DFT-PBEsol run on NaBiS2(11-20) surface [R-3m], t_film = 4.0 Å finished: electron affinity = 2.59 eV
PET-OMat-S (machine-learned potential) run on zinc-blende InN(110) surface, t_film = 3.6 Å finished: surface energy = 1.07 J/m²
DFT-PBEsol run on Ca4In4Sb3As [R3m] finished: hole mass (harmonic mean over directions) = 0.487 m_e, shear modulus (Hill average) = 24.24 GPa, Young's modulus (Hill average) = 60.51 GPa, elastic constant C11 = 67.12 GPa, elastic constant C12 = 24.24 GPa, elastic constant C13 = 26.17 GPa
Stillinger-Weber (force field) run on Cd2ZnTe3 [C2] finished: bulk modulus = 46 GPa
DFT-PBEsol run on Bi2O2S(100) surface [I4/mmm], t_film = 5.7 Å finished: work function = 4.31 eV
PET-OMAD-S+D3(BJ) (machine-learned potential) run on Hf3ZrSe8 [P2/m], nanosheet, layer number N = 1 finished: cleavage energy = 0.72 J/m²
DFT-PBE run on tetragonal BaFe2As2(101) surface, t_film = 3.8 Å (remark: doubtful) finished: surface energy = 1.09 J/m²
DFT-PBEsol run on GeAsSe, gallium replacing germanium (site 1 of 2) in a sheet, 25% Ga doping (remark: doubtful) finished: net spin moment of the cell = 0.474 μB, largest spin moment on one atom = 0.037 μB
PBE0@PBE run on PbSnSSe(11-20) surface [R3m], t_film = 6.4 Å finished: calculated band gap = 1.45 eV
PBE+D3(BJ) run on Al6As5P(010) surface [Cm], t_film = 12.1 Å finished: ionization potential = 5.26 eV
DFT-PBE run on In3Ag [I4/mmm] (remark: doubtful: the cell and its end members may not have kept one structure) finished: energy of mixing from In and Ag in the I4/mmm structure = 44.53 meV/atom
PET-OMat-S (machine-learned potential) run on Ru2PtNi [P3m1] finished: shear modulus (Hill average) = 97.72 GPa, Young's modulus (Hill average) = 259.2 GPa, elastic constant C11 = 413.3 GPa, elastic constant C12 = 178.1 GPa, elastic constant C13 = 159.2 GPa, elastic constant C33 = 421.8 GPa
PW91 run on IrRhZnGe(110) surface [F-43m], t_film = 4.3 Å finished: work function = 4.85 eV
HSE06+D3(BJ) run on PbZnO2 [P21/m], (010) surface, 12.9 Å film (remark: doubtful: the cells may differ in a second way, such as a distortion that only some of them made, so their differences needn't come from the stated change) finished: calculated band gap = 2.95 eV
HSE06@PBE run on zinc-blende SiGe(110) surface, 5.9 Å film with H-terminated surfaces finished: calculated smallest direct gap = 2.162 eV
DFT-PBEsol run on YSi2 [P6/mmm], neutral yttrium-site vacancy, cell size N_atoms = 24 finished: mean outward shift of the defect site's first shell of neighbours = -0.039 Å, largest shift of a host atom = 0.052 Å
AM05 run on Si2CGe [R3m], neutral silicon-on-carbon antisite defect, cell size N_atoms = 28 finished: density of states within about 0.4 eV of the Fermi level = 0.263 states/eV per atom
DFT-PBE run on Ga2Al3As4Sb(11-20) surface [R3m], t_film = 6.2 Å finished: electron affinity = 4.85 eV
DFT-PBE run on C4Si [R-3m] finished: calculated band gap = 0.81 eV
DFT-PBEsol run on Heusler TaRu2Al [Fm-3m], (110) surface, 8.7 Å film finished: surface energy = 2.96 J/m²
DFT (LDA) run on C11b NbSi2(001) surface, t_film = 12.2 Å finished: surface energy = 1.99 J/m²
PET-OMAD-S (machine-learned potential) run on RuS2 [Pnnm] finished: volume = 15.0 Å³ per atom [experimental value: RuS2 (Pa-3): volume = 14.72 Å³/atom (diffraction)]
DFT-PBEsol run on TaNbRu6 [P4/mmm], iridium replacing ruthenium (next to 8 Ru and 4 Ta), site fraction 1/24 finished: substitution energy = -0.81 eV
DFT-PBE run on MgC2(001) surface [I4/mmm], t_film = 16.9 Å finished: calculated band gap = 2.06 eV